First-principles data

Crystal & Symmetry & System & Theory & Remark & Result & experiment \\
\hline
BaMnF4 & Cmc21 & - & DFT (r2SCAN) & - & local spin moment on Mn 4.17 Bohr magnetons & ordered moment = 4.8 μB (for Mn, neutron diffraction) \\
As$_{2}$Mn$_{2}$Zn & P$\bar{3}$m1 & with r2SCAN cell and atomic positions & r2SCAN with its own U and V & - & local spin moment on Mn 4.37 Bohr magnetons & - \\
TbMnO3 & Pnma & - & HSE06+D3 & 4f moments left out & local spin moment on Mn 3.26 Bohr magnetons & ordered moment = 3.95 μB (for Mn, the largest moment in an elliptical cycloid, at 12 K, by neutron diffraction, on a powder) \\
Cu$_{6}$La$_{4}$MnS$_{10}$ & P$\bar{1}$ & - & DFT-PBEsol & - & local spin moment on Mn 4.07 Bohr magnetons & - \\
α-manganese sulfide & - & - & optB88-vdW & - & local spin moment on Mn 4.08 Bohr magnetons & ordered moment = 5 μB (α, for Mn, low temperature, neutron diffraction) \\
Mn3Ta2O8 & I41/a & - & HSEsol & - & local spin moment on Mn 4.24 Bohr magnetons & - \\
Mn$_{2}$Sc Laves phase & - & - & BEEF-vdW & - & local spin moment on Mn 2.05 Bohr magnetons & - \\
rutile MnF2 & P42/mnm & - & r2SCAN+rVV10 & - & local spin moment on Mn 4.20 Bohr magnetons & ordered moment = 5.12 μB (for Mn, neutron powder diffraction) \\
B$_{4}$Mn$_{3}$ & Immm & - & SCAN & - & local spin moment on Mn 2.45 Bohr magnetons & ordered moment = 0.44 μB (powder, for Mn, Mn at 4(g) site, neutron diffraction) \\
Heusler GaMn$_{2}$V & Fm$\bar{3}$m & - & BEEF-vdW & - & local spin moment on Mn 1.50 Bohr magnetons; local spin moment on V 0.91 Bohr magnetons & ordered moment = -1.28 μB (for Mn, 295 K, neutron diffraction at room temperature), ordered moment = 0.71 μB (for V, 295 K, neutron diffraction at room temperature) \\
thortveitite-type manganese pyrophosphate & C2/m & - & r2SCAN+D3 & D3 may have made this false & local spin moment on Mn 4.21 Bohr magnetons & - \\
K$_{2}$Mn(SO$_{4}$)$_{2}$·2H$_{2}$O & P$\bar{1}$ & - & r2SCAN+D3 & D3 may have made this false & local spin moment on Mn 4.25 Bohr magnetons & - \\
Mn$_{4}$Nb$_{2}$O$_{9}$ & P$\bar{3}$c1 & - & r2SCAN+U & - & local spin moment on Mn 4.20 Bohr magnetons & ordered moment = 5 μB (trigonal, for Mn, 4.2 K) \\
yttrium manganite & P6$_{3}$cm & - & DFT (r2SCAN) & - & local spin moment on Mn 3.17 Bohr magnetons & ordered moment = 3.3 μB (hexagonal, for Mn, 10 K, neutron powder diffraction) \\
hauerite (manganese disulfide) & - & - & BLYP & - & local spin moment on Mn 4.09 Bohr magnetons & ordered moment = 5 μB (for Mn, 4.2 K) \\
MnNb2O6 & Pbcn & - & DFT (r2SCAN) & - & local spin moment on Mn 4.11 Bohr magnetons & - \\
full-Heusler GeMnRu$_{2}$ & - & - & DFT (LDA) & - & local spin moment on Mn 2.81 Bohr magnetons & ordered moment = 3.8 μB (for Mn, neutron diffraction) \\
pyrite-type MnTe2 & Pa-3 & - & HSE06+D3 & D3 may have made this false & local spin moment on Mn 4.46 Bohr magnetons & ordered moment = 5 μB (pyrite, for Mn) \\
manganese metasilicate clinopyroxene & - & - & LAK & - & local spin moment on Mn 4.23 Bohr magnetons & - \\
hexagonal lutetium manganite & P6$_{3}$cm & - & RPBE & - & local spin moment on Mn 3.11 Bohr magnetons & ordered moment = 3.7 μB (hexagonal YMnO3 type, for Mn, neutron diffraction) \\
cubic perovskite TlMnCl3 & Pm-3m & - & r2SCANh & - & local spin moment on Mn 4.44 Bohr magnetons & TlMnCl3 (phase not stated): ordered moment = 4.7 μB (for Mn, 4.2 K, neutron diffraction) \\
MnNi & P4/mmm & - & hybrid DFT (HSE06) & - & local spin moment on Mn 4.00 Bohr magnetons; local spin moment on Ni 1.10 Bohr magnetons & MnNi (tetragonal, P4/mmm): ordered moment = 4 μB (for Mn, 0 K) \\
Cu2MnIn & Fm-3m & - & DFT (LDA) & - & local spin moment on Mn 3.30 Bohr magnetons & - \\
pyrophanite (MnTiO3) & R-3 & - & B3LYP & - & local spin moment on Mn 4.16 Bohr magnetons & ordered moment = 4.55 μB (I, for Mn, neutron diffraction) \\
mullite-type BiMn$_{2}$O$_{5}$ & - & - & r2SCAN+rVV10 & - & local spin moment on Mn 3.16 Bohr magnetons & - \\
hexagonal GeMn$_{3}$ & P6$_{3}$/mmc & - & r2SCAN+rVV10 & - & local spin moment on Mn 3.60 Bohr magnetons & ordered moment = 2.4 μB (D0_19, for Mn, 77 K, composition Mn3.4Ge) \\
spinel MnFe2O4 & Fd-3m & - & optB88-vdW & - & local spin moment on Mn 3.03 Bohr magnetons; local spin moment on Fe 3.58 Bohr magnetons & ordered moment = 4.6 μB (spinel, for Mn, 4.2 K, tetrahedral A site, neutron diffraction), ordered moment = 4.6 μB (spinel, for Fe, 4.2 K, octahedral B-site average, about 90% Fe, rest Mn, neutron diffraction) \\
CuMnO$_{2}$ & C2/m & - & revPBE & - & local spin moment on Mn 3.16 Bohr magnetons & ordered moment = 3.03 μB (for Mn, roughly, at 4 K, by neutron diffraction, on a powder) \\
manganese distannide & I4/mcm & - & DFT (LDA) & - & local spin moment on Mn 1.94 Bohr magnetons & ordered moment = 2.33 μB (for Mn, neutron diffraction) \\
spinel zinc manganite & - & - & vdW-DF3-opt2 & - & local spin moment on Mn 3.07 Bohr magnetons & - \\
Cs2KMnF6 & Fm-3m & - & HSEsol & - & local spin moment on Mn 3.27 Bohr magnetons & - \\
AlCu$_{2}$Mn Heusler alloy & - & - & rVV10 & - & local spin moment on Mn 3.29 Bohr magnetons & ordered moment = 3.7 μB (for Mn, 77 K, neutron diffraction) \\